formula	symmetry	functional	volume per atom [Å³ per atom]	lab value
Zn2Mg2Ba2B3As4N3	P321, No. 150	r²SCAN	20	-
TiAlYCaO6	Pc, No. 7	r²SCAN	11	-
CuRh2O3(OH)	P21/m	r2SCAN+D4	10	-
Y2C3I	C2/m	rev-vdW-DF2	19	-
TiNiSb	F-43m	r²SCAN	17	volume = 16.87 Å³/atom (diffraction)
Ti2Ag2La2GeO10	I4/mmm, No. 139	r²SCAN	12	-
Sc2Al2S2F7	I4/mmm	r²SCAN	14	-
calcium thorium phosphate	Pmmn, No. 59	r²SCAN	13	-